DFT results

crystal	space group	system	theory	remark	result	measured
CSi3	No. 156	-	DFT (PBEsol)	-	volume 14.4 Å³/atom	-
CoFe(11-20) surface	No. 187	7.4 Å thin film	DFT (PBE)	doubtful	surface energy 3.39 J/m2	-
SnSiC2	No. 160	-	DFT (PBE)	-	calculated band gap 0.97 eV	-
Cu3Pt	Pm-3m	Ga substituting for Cu, 1 in 24	r2SCAN meta-GGA	-	density of states within about 0.4 eV of the Fermi level 0.301 states/eV per atom	-
InBPSb	P3m1	-	DFT (PBEsol)	-	volume 21.5 Å³/atom	-
LiScS2	No. 166	oxygen substituting for sulfur, 1 of 26 replaced	MACE-MPA-0 (machine-learned potential)	-	substitution energy -2.20 eV	-
Ta3Hf4TiSi8	Pmm2	-	DFT (PBEsol)	doubtful: it includes the strain energy of another functional's geometry	energy of mixing from Ta3Ti5Si8 and Ta3Hf5Si8 in the Pmm2 structure 5.640 meV/atom	-
CoCu	P-6m2	(11-20) surface, 4.9 Å film	DFT (PBEsol)	-	mean distance to the nearest neighbour 2.349 Å; distance between the film's outermost nuclei 3.639 Å; shortest distance between two atoms 2.300 Å	-
Cu4Al3	No. 166	germanium substituting for aluminum (next to 9 Al and 3 Cu), with 8.33% germanium	DFT (PBEsol)	-	density of states within about 0.4 eV of the Fermi level 0.313 states/eV per atom	-
Ti3MoSi2C6	C2	(100) surface, 9.7 Å film	r2SCAN meta-GGA	-	mean distance to the nearest neighbour 1.900 Å; distance between the film's outermost nuclei 8.183 Å; shortest distance between two atoms 1.813 Å	-
FeCoPt	P3m1	(11-20) surface, 6.6 Å film	DFT (PBEsol)	-	work function 4.73 eV	-
ScInN2	R-3m	(11-20) surface, 11.5 Å film	r2SCAN meta-GGA	-	electron affinity 3.56 eV	-
Hf2TiS6	No. 12	nanosheet, layer count 1	PBE+D3(BJ)	-	mean distance to the nearest neighbour 2.476 Å; height between the outermost atoms 2.961 Å; lattice constant a 3.540 Å; lattice constant b 18.36 Å	-
ZrWC2	No. 187	-	MACE-MPA-0 (machine-learned potential)	without LO-TO splitting	highest zone-center phonon frequency 562 cm-1	-
MoB-type WB	-	-	PET-OMAD-S (machine-learned potential)	-	volume 10.3 Å³/atom	volume 10.27 Å³/atom (diffraction)
C54-TiSi2(001) surface	-	8.4 Å thin film	DFT (PBEsol)	-	density of states within about 0.2 eV of the Fermi level 0.704 states/eV per atom	-
L12 Pt3Fe	No. 221	neutral vacant iron site, iron-rich, 32 atoms/cell	DFT (PBEsol)	-	formation energy 1.05 eV	-
Co	Im-3m	-	DFT (PBEsol)	-	volume 10.5 Å³/atom	Co (Fm-3m): volume 11.13 Å³/atom (diffraction)
TiS2	No. 164	nanosheet, 5L	DFT-LDA	-	work function 6.08 eV	-
Rh2SbSe8	P-1	-	revPBE	doubtful: it includes the strain energy of another functional's geometry	energy of mixing from Rh3Se8 and Sb3Se8 in the R-3 structure 30.21 meV/atom	-
cubic CeO2	-	nitrogen substituting for oxygen, with 12.5% nitrogen	DFT (PBE)	doubtful	largest spin moment on one atom 0.458 μB	-
Ge	P43212	neutral Cu interstitial, 24-atom cell	r2SCAN meta-GGA	-	calculated widest gap near the Fermi level 0.448 eV; calculated gap between filled and empty levels 0.000 eV	-
2H-TaS2	P63/mmc	sheet, 1 layer	PBE+D3(BJ)	-	cleavage energy 0.53 J/m2	-
PtNiGe(100) surface	No. 59	7.0 Å thin film	PET-OMat-S (machine-learned potential)	-	surface energy 1.13 J/m2	-
Cs4PdPtC4	No. 164	-	HSE06 hybrid DFT	-	calculated widest gap near the Fermi level 2.305 eV; calculated gap between filled and empty levels 2.305 eV	-
W3MoSe4Te3S	No. 6	-	r2SCAN+rVV10	doubtful: it includes the strain energy of another functional's geometry	energy of mixing from W3MoSe4Te4 and W3MoSe4S4 in the Pm structure 15.55 meV/atom	-
TiO2(B)	C2/m	(001) surface, 12.7 Å film	DFT (PBE)	-	ionization energy 6.91 eV	TiO2 (P42/mnm): ionisation energy 7.57 eV (single crystal, (001) face, UPS work function plus XPS valence-band edge)
NbWSe2Te2	No. 156	neutral antisite tellurium on the selenium sublattice (next to 3 Nb), 24-site supercell, all Δμ = 0 relative to the elemental phases	PBE+D3(BJ)	-	formation energy 0.74 eV	-
MgSn2O3	No. 11	gallium substituting for magnesium, 1 of 4 replaced	DFT (PBE)	-	substitution energy 2.85 eV	-
PbIBr	-	nanosheet	DFT-LDA	-	calculated band gap 2.23 eV	-
MgSiN2	No. 160	carbon substituting for nitrogen (4-fold site), with 12.5% carbon	RPBE	-	net spin moment of the cell 1 μB; largest spin moment on one atom 0.518 μB	-
Pd4GeSi(100) surface	No. 12	13.2 Å thin film	DFT (PBEsol)	-	density of states within about 0.2 eV of the Fermi level 0.279 states/eV per atom	-